DFT results

Within DFT-r2SCAN, rock-salt sodium iodide is found to have a mean atomic volume of 33.7 Å³/atom. Measurements on it find a volume of 33.90 Å³/atom (diffraction).
Within r2SCAN+D3(BJ), Bi4Sb4S6TeSe5 (Pm) is found to have a mean atomic volume of 27.0 Å³/atom.
Within DFT-PBEsol, CsFe2SiAs (I4mm) is found to have a mean atomic volume of 20.8 Å³/atom.
A15 triniobium aluminide (Pm-3n, #223) was studied in PET-MAD-S 1.6 (machine-learned potential), where its mean atomic volume equals 17.5 Å³/atom.
Within DFT-r2SCAN, monoclinic ordered Ta0.2Nb0.8Ru (C2/m, #12) is found to have a mean atomic volume of 15.8 Å³/atom.
orthorhombic ordered Li3Sb0.5As0.5 (Amm2, #38) was studied in MACE-MPA-0 (machine-learned potential), where its mean atomic volume equals 18.0 Å³/atom.
orthorhombic BaFe2S3 (Cmcm, #63) was studied in DFT-PBE, where its mean atomic volume equals 20.2 Å³/atom. As measured, BaFe2S3 (Cmcm) has a volume of 21.70 Å³/atom (diffraction).
K4Se5S (Cm) was studied in DFT-PBEsol, where its mean atomic volume equals 29.0 Å³/atom.
B20 cobalt monogermanide (P2_13, #198) was studied in SevenNet-0 (machine-learned potential), where its mean atomic volume equals 12.6 Å³/atom.
orthorhombic CoSbO4 (Imma, #74) was studied in PET-MAD-S 1.6 (machine-learned potential), where its mean atomic volume equals 12.0 Å³/atom.
Within PET-OMat-S (machine-learned potential), CaCo2Ge2 (I4/mmm) is found to have a mean atomic volume of 16.4 Å³/atom.
Within DFT-PBE, orthorhombic niobium oxide arsenate (Pnma, #62) is found to have a mean atomic volume of 16.3 Å³/atom.
Within DFT (LDA), Cs2PdBiAs (Amm2) is found to have a mean atomic volume of 34.3 Å³/atom.
rhombohedral MnBiRu2O6 (R3, #146) was studied in DFT-PBEsol, where its mean atomic volume equals 11.3 Å³/atom.
Within DFT-r2SCAN, monoclinic Ag3In2BiO6 (C2/m, #12) is found to have a mean atomic volume of 15.8 Å³/atom.
Within DFT-PBE, AlGaPSb (Pm) is found to have a mean atomic volume of 25.3 Å³/atom.
Within DFT-r2SCAN, cubic ordered AlAs0.25P0.75 (P-43m, #215) is found to have a mean atomic volume of 21.0 Å³/atom.
Within DFT-r2SCAN, orthorhombic AlBN2 (Pmc2_1, #26) is found to have a mean atomic volume of 8.0 Å³/atom.
trigonal ordered Sn0.5Ge0.25Si0.25 (P3m1, #156) was studied in DFT-r2SCAN, where its mean atomic volume equals 28.0 Å³/atom.
orthorhombic ordered GaP0.25Sb0.75 (Amm2, #38) was studied in PET-OMAD-S (machine-learned potential), where its mean atomic volume equals 26.2 Å³/atom.
cubic ordered Sn0.375Si0.625 (P-43m, #215) was studied in PET-OMAD-S (machine-learned potential), where its mean atomic volume equals 25.0 Å³/atom.
Within PET-OMat-S (machine-learned potential), Al6As4BiSb (C222) is found to have a mean atomic volume of 26.1 Å³/atom.
Within PET-OMat-S (machine-learned potential), trigonal ordered Sn0.25Ge0.75 (P3m1, #156) is found to have a mean atomic volume of 27.1 Å³/atom.
Within DFT-r2SCAN, PbSb2O3S3 (Cm) is found to have a mean atomic volume of 19.1 Å³/atom.
rhombohedral bismuth antimonide (R3m, #160) was studied in PET-MAD-S 1.6+D3(BJ) (machine-learned potential), where its mean atomic volume equals 33.3 Å³/atom.
GeBiSbTe4 (R3m) was studied in rev-vdW-DF2, where its mean atomic volume equals 31.9 Å³/atom.
orthorhombic ordered Hf0.5Ti0.5Si2 (F222, #22) was studied in DFT-PBE, where its mean atomic volume equals 15.3 Å³/atom.
alpha-germanium was studied in MACE-MPA-0 (machine-learned potential), where its mean atomic volume equals 23.4 Å³/atom. In experiments on it, the volume is 22.63 Å³/atom (diffraction).
Within SevenNet-0 (machine-learned potential), indium antimonide-I is found to have a mean atomic volume of 36.5 Å³/atom. Experimentally, it has a volume of 33.98 Å³/atom (diffraction).
Within WC, Ba2SnO4 (I4/mmm) is found to have a mean atomic volume of 16.5 Å³/atom. Measurements on it find a volume of 16.17 Å³/atom (diffraction).
orthorhombic Ca2Cu3O5 (Immm, #71) was studied in MACE-MPA-0 (machine-learned potential), where its mean atomic volume equals 11.6 Å³/atom.
orthorhombic RhIrO4 (Cmmm, #65) was studied in DFT-PBE, where its mean atomic volume equals 10.8 Å³/atom.